compound; space group; method; result; experiment
RaYCuFeO₅; P4mm, tetragonal; r2SCAN+U; "shortest Fe–O distance 1.85 Å; shortest Cu–O distance 1.95 Å; shortest Y–O distance 2.38 Å; shortest Ra–O distance 2.78 Å"; -
Mn₂P₄O₁₃; C222₁, orthorhombic; HSE06; largest unsigned sphere-projected magnetic moment among manganese sites 3.30 Bohr magnetons; -
C₂₂H₂₆Br₂CuN₂O₄; P-1, triclinic; r2SCAN+rVV10; "N 2p electron count per atom (filled states) 3.3; N 2p-band center vs. VBM (occupied states) -6.15 eV; H 1s electron count per atom (filled states) 0.6; H 1s-band center vs. VBM (occupied states) -5.37 eV; Cu 3d electron count per atom (filled states) 9.3; Cu 3d-band center vs. VBM (occupied states) -2.74 eV"; -
Ba(O2)F; Cm; r2SCAN; "d_NN(O–O) 1.33 Å; shortest Ba–F distance 2.57 Å"; -
KNaPo₅; Cm, monoclinic; r2SCAN+rVV10; formation energy from the elements -0.44 eV/atom; -
VO2; P-1; r2SCAN+U; "elastic tensor component C24 18.7 GPa; elastic tensor component C25 -17.1 GPa; elastic tensor component C26 7.4 GPa; elastic tensor component C34 18.8 GPa; elastic tensor component C35 -6.8 GPa; elastic tensor component C36 1.0 GPa"; -
La₂YRh₄Ge₃; P-4m2, tetragonal; r2SCAN; "Rh 4d electron count per atom (filled states) 8.4; centre of gravity of the occupied Rh 4d states with respect to the Fermi energy -2.62 eV; Ge 4s electron count per atom (filled states) 1.3; centre of gravity of the occupied Ge 4s states with respect to the Fermi energy -9.11 eV; Ge 4p electron count per atom (filled states) 2.8; centre of gravity of the occupied Ge 4p states with respect to the Fermi energy -3.17 eV"; -
ZrV₂Mo; Immm, orthorhombic; r2SCAN; "intensity reflection coefficient at 450 nm 55 %; intensity reflection coefficient at 550 nm 54 %; intensity reflection coefficient at 633 nm 59 %; intensity reflection coefficient at 650 nm 59 %"; -
tellurium dioxide; Fdd2, orthorhombic; r2SCAN; "K/G 1.61; longitudinal wave speed c_L 3.56 km/s; transverse acoustic velocity 2.07 km/s; mean sound velocity v_m 2.30 km/s; Debye temperature θ_D 272 K; minimal lattice thermal conductivity (k_min) 0.68 W m-1 K-1"; "TeO2 (P41212): transverse speed of sound 0.617 km/s (slow shear wave); TeO2 (P43212): mean speed of sound 1.907 km/s (single crystal, 303 K); TeO2 (tetragonal, P41212): longitudinal speed of sound 3.512 km/s (298 K, Hill average from single-crystal constants, ultrasonic pulse), Debye temperature 250.5 K (293 K, from elastic constants, Hill average of measured single-crystal constants)"
Sr₃Fe₂TeO₉; P-3m1, trigonal; r2SCAN+U; "E above hull 0.0 meV per atom; mass density 5.78 g cm⁻³; formation energy with SOC -2.346 eV/atom"; -
MnN₂O₂; P2₁/m, monoclinic; r2SCAN+rVV10; "hole effective mass along the b axis 3.9 mₑ; m_h* (∥ a) 16 mₑ"; -
SrBi; C2/m, monoclinic; r2SCAN+rVV10; "mean atoms-in-molecules (AIM) basin volume for Sr 22.0 Å³; mean atoms-in-molecules (AIM) basin volume for Bi 51.1 Å³"; -